Computed values

PET-OMat-S (machine-learned potential) predicts that α-Ti (P63/mmc) has a cell volume per atom of 17.3 Å³ per atom. When it is measured, the volume is 17.66 Å³/atom (diffraction).
PET-OMat-S+D3(BJ) (machine-learned potential) predicts that orthorhombic CrI2 has a cell volume per atom of 31.8 Å³ per atom. In experiments on it, the volume is 33.43 Å³/atom (diffraction).